Computed values

Ga4 Pd2 Sc3 [P-6] by r2SCAN meta-GGA -> mean atomic volume 17.3 Å^3/atom
A15 V3Sn [Pm-3n] by CHGNet 0.3.0 (machine-learned potential) -> mean atomic volume 15.3 Å^3/atom [measured: volume 14.99 Å³/atom (diffraction)]
θ-Al2Cu [I4/mcm], -0.75% uniaxial strain along [100] by PET-OMAD-S (machine-learned potential) -> mean atomic volume 14.4 Å^3/atom [measured: unstrained Al2Cu (I4/mcm): volume 14.96 Å³/atom (diffraction)]
Cu4 In3 [I4/mmm] by r2SCAN meta-GGA -> mean atomic volume 16.4 Å^3/atom
rock-salt TaC, biaxial ε_∥ = -2.4%, (111) plane by r2SCAN meta-GGA -> mean atomic volume 10.8 Å^3/atom [measured: unstrained TaC (Fm-3m): volume 11.04 Å³/atom (diffraction)]
CsCdGaP2 [C2/m] by GGA-PBEsol -> mean atomic volume 27.6 Å^3/atom
Pd1 Ta1 [Pm-3m] by EAM (force field) -> mean atomic volume 17.4 Å^3/atom
PbB2Te4 [I422] by AM05 -> mean atomic volume 26.9 Å^3/atom
Fe [Fm-3m], [111] axis strained uniaxially by +0.5% by r2SCAN meta-GGA (remark: doubtful) -> mean atomic volume 12.3 Å^3/atom [measured: unstrained Fe (Fm-3m): volume 11.58 Å³/atom (diffraction)]
Mg2Si [Pnma], +1.6% uniaxial strain along [001] by BEEF-vdW -> mean atomic volume 19.8 Å^3/atom [measured: unstrained Mg2Si (Fm-3m): volume 21.22 Å³/atom (diffraction)]
Ta5Mn4Ni [P4/mmm], at 12 GPa by r2SCAN meta-GGA -> mean atomic volume 13.6 Å^3/atom
Mg4HgPbSe4Te2 [Cm], +1.5% biaxial strain in the (010) plane by r2SCAN meta-GGA -> mean atomic volume 31.0 Å^3/atom
Cd2SnSe3S [Cm], +3.6% uniaxial strain along [001] by r2SCAN meta-GGA -> mean atomic volume 29.5 Å^3/atom
Hf2 N4 Nb1 V1 [Cm] by PET-MAD-S 1.6 (machine-learned potential) -> mean atomic volume 10.8 Å^3/atom
Co1 Ni5 [P-62m], biaxial ε_∥ = +1%, (0001) plane by EAM (force field) -> mean atomic volume 11.2 Å^3/atom
Hf2TiCrN4 [Pmm2], -0.8% biaxial strain in the (100) plane by SevenNet-l3i5 (machine-learned potential) -> mean atomic volume 10.6 Å^3/atom
Na4LiI5 [R-3m] by r2SCAN meta-GGA -> mean atomic volume 32.2 Å^3/atom
Ge1 Ni2 [P63/mmc], [11-20] axis strained uniaxially by -0.8% by PET-OMAD-S (machine-learned potential) -> mean atomic volume 11.4 Å^3/atom
N2 Zn3 [R-3c] by GGA-PBEsol -> mean atomic volume 11.1 Å^3/atom
Cr3C2 [P4/mbm], +1% biaxial strain in the (110) plane by r2SCAN meta-GGA -> mean atomic volume 8.5 Å^3/atom [measured: unstrained Cr3C2 (Pnma): volume 9.02 Å³/atom (diffraction)]
Al3 C2 N1 Ti6 [P6322], biaxial ε_∥ = -0.75%, (0001) plane by GGA-PBEsol -> mean atomic volume 13.2 Å^3/atom
Co1 Ge3 La1 [I4mm] by GGA-PBEsol -> mean atomic volume 18.1 Å^3/atom [measured: volume 18.67 Å³/atom (diffraction)]
Al10 Co3 Ni1 Ti2 [Amm2], [010] axis strained uniaxially by -1.6% by MACE-MPA-0 (machine-learned potential) -> mean atomic volume 13.7 Å^3/atom
B2 F8 Ta1 [C2/m] by r2SCAN+D3(BJ) -> mean atomic volume 13.3 Å^3/atom
Cr1 S2 Sn1 [R-3m], parallel spins by optPBE-vdW -> mean atomic volume 21.6 Å^3/atom
Ce1 In2 Pt1 [Cmcm] by PET-OMat-S (machine-learned potential) -> mean atomic volume 23.5 Å^3/atom
Hg1 Mg2 S1 Se3 Zn1 [Pm], at a pressure of 1 GPa by GGA-PBEsol -> mean atomic volume 24.5 Å^3/atom
Ni6 Pd1 W1 [P4/mmm] by EAM (force field) -> mean atomic volume 11.9 Å^3/atom
BaAu2Al2 [C2/m], at 0.5 GPa by GGA-PBEsol -> mean atomic volume 22.6 Å^3/atom
NiAs-type BeTe [P63/mmc] by HSE06 hybrid DFT -> mean atomic volume 19.0 Å^3/atom
As5 P3 [P1], P1 chemical order, 75% hetero-pairs by PET-OMAD-S+D3(BJ) (machine-learned potential) -> mean atomic volume 18.9 Å^3/atom
Hf3 N4 Nb1 [Fmmm] by PET-OMat-S (machine-learned potential) -> mean atomic volume 11.5 Å^3/atom